Simulation summary

AgCuSn (F-43m), (110) surface, 8.6 Å film
functional: hybrid DFT (HSE06)
theoretical band gap: 0.00 eV

LaRh2Zn5 (Immm), In substituting for Zn (9-fold site), 1 in 20
functional: DFT (PBEsol)
DOS within ~0.4 eV of EF: 0.466 states/eV per atom

Ni2AuSn intermetallic (I4/mmm), As_Sn, 1 in 8
functional: DFT (r2SCAN)
substitution energy: 0.47 eV

V4NiGa intermetallic (Cmmm), (1 0 0) facet, 3.9 Å film
functional: HISS
remark: doubtful: it includes the strain energy of another functional's geometry
surface formation energy: 2.55 J/m2

Au3AgIn5 intermetallic (I-4m2)
functional: PET-OMat-S (machine-learned potential)
V/N: 24.1 Å³/atom

strontium nickel germanide SrNiGe3 (I4mm), (1 0 0) facet, 4.3 Å film
functional: rev-vdW-DF2
remark: doubtful: it includes the strain energy of another functional's geometry
surface formation energy: 0.93 J/m2

LaPd2GeSb (P4/nmm), (1 1 0) facet, 6.7 Å film
functional: mBEEF
remark: doubtful: it includes the strain energy of another functional's geometry
surface formation energy: 1.12 J/m2

4Hb-tantalum(IV) selenide (P63/mmc), Sn_Se (site 2 of 2), 1 in 24
functional: rev-vdW-DF2
DOS within ~0.4 eV of EF: 0.544 states/eV per atom

CdAl4As4Se (R3m)
functional: MACE-MPA-0 (machine-learned potential)
wavenumber of the lowest-lying optical phonon at the Brillouin zone centre (negative if imaginary): 36.53 1/cm

Ti6CO2 (Pnnm), (0 0 1) facet, 17.8 Å film
functional: DFT (PBEsol)
vacuum work function: 3.19 eV

Cd2ZnSeTe2 (Cmc21)
functional: hybrid DFT (HSE06)
theoretical band gap: 1.67 eV

NbMoO4 (I-4m2)
functional: DFT (PBEsol)
DOS within ~0.4 eV of EF: 0.268 states/eV per atom

cesium magnesium tin silicide Cs4Mg2SnSi (Amm2)
functional: hybrid DFT (HSE06)
theoretical band gap: 0.70 eV

silver monochloride (AgCl) (R3m), (11-20) facet, 4.2 Å film
functional: hybrid DFT (HSE06)
theoretical Eg^dir: 3.435 eV
observed: bulk AgCl (Fm-3m): smallest direct gap = 5.1 eV (roughly, at an unstated temperature, from the absorption edge)

SrAl2P2 (P63/mmc), Ga substituting for Al, 1 in 12
functional: DFT (r2SCAN)
theoretical occupied-unoccupied gap: 0.326 eV

HfGeN2O (Cc), (010) surface, 6.2 Å film
functional: DFT (PBEsol)
remark: doubtful: the cells may differ in a second way, such as a distortion that only some of them made, so their differences needn't come from the stated change
theoretical Eg^dir: 1.834 eV

neodymium iridium germanide NdIr2Ge2 (P4/nmm)
functional: DFT (PBEsol)
V/N: 17.7 Å³/atom

cesium cobalt fluoride CsCoF3 (P63/mmc)
functional: hybrid DFT (HSE06)
unit-cell edge length a: 6.340 Å
c-axis length: 5.405 Å
ρ: 4.391 g/cc
mean distance to the closest neighbouring atom: 2.279 Å
shortest interatomic distance: 2.054 Å

RhClI2, sheet
functional: HSE12s
electron affinity: 4.15 eV

Hf5NbFe4 intermetallic (P4/mmm)
functional: PET-OMat-S (machine-learned potential)
B0: 157 GPa

BiSAt (P21/m), neutral Va_S, 24-atom cell
functional: DD-PBE0
theoretical largest energy gap near the Fermi level: 1.366 eV
theoretical occupied-unoccupied gap: 1.366 eV

zirconium titanium nitride Zr2TiN (P63/mmc), (10-10) facet, 11.0 Å film
functional: DFT (r2SCAN)
vacuum work function: 3.42 eV

Ga2Al2PAs3 (Fmm2), Te substituting for As (site 1 of 2), 1 in 12
functional: DFT (r2SCAN)
unit-cell edge length a: 8.005 Å
unit cell dimension b: 8.059 Å
c-axis length: 11.21 Å
mean dopant-site bond length (CN = 4): 2.699 Å
relative change in volume per atom: 1.850 %

U2Cu2As3O (P4/nmm)
functional: optB86b-vdW+U
DOS within ~0.4 eV of EF: 0.506 states/eV per atom
spin polarization near EF: 79.66 %
maximum spin magnetic moment on a single atom: 2.599 Bohr magnetons

hafnon (hafnium(IV) silicate), Na_Hf, 16.7% Na
functional: TASK
cell spin magnetic moment: 3.026 Bohr magnetons
maximum spin magnetic moment on a single atom: 0.461 Bohr magnetons

Fe4RuCoAl6 intermetallic (Cmmm)
functional: PBEsol+DMFT
maximum dynamically screened moment of a d shell in the paramagnetic state: 1.274 Bohr magnetons
maximum equal-time d-shell moment: 2.014 Bohr magnetons
mass enhancement m*/m: 2.316

SnGe2 (Cmcm), (110) surface, 8.2 Å film, hydrogen-capped
functional: DFT (r2SCAN)
nucleus-to-nucleus film thickness excluding hydrogen atoms: 6.957 Å
d_min (non-H atoms only): 2.448 Å

Mg3YRhNi7 intermetallic (Cm), Cd_Mg (next to 1 Mg, 9 Ni, 3 Rh and 3 Y), 1 in 9
functional: SCAN+rVV10
DOS within ~0.4 eV of EF: 0.910 states/eV per atom

Mg5Y intermetallic (R32), (10-10) facet, 4.8 Å film
functional: hybrid DFT (HSE06)
remark: doubtful: it includes the strain energy of another functional's geometry
surface formation energy: 0.74 J/m2

rock-salt TaC (Fm-3m), Ag substituting for Ta, 1 in 27
functional: DFT (r2SCAN)
substitution energy: 5.55 eV

ZrNb4Mn5 intermetallic (P4/mmm)
functional: DFT (r2SCAN)
DOS within ~0.2 eV of EF: 0.396 states/eV per atom
G_VRH: 99.07 GPa
Young's modulus (Voigt–Reuss–Hill average): 257.5 GPa
second-order elastic constant C11: 431.3 GPa
second-order elastic constant C12: 106.8 GPa
second-order elastic constant C13: 107.6 GPa

Ca2ZrPd9 intermetallic (P4/mmm), Pt_Pd (site 3 of 4), 1 in 18
functional: DFT (PBEsol)
DOS within ~0.4 eV of EF: 0.685 states/eV per atom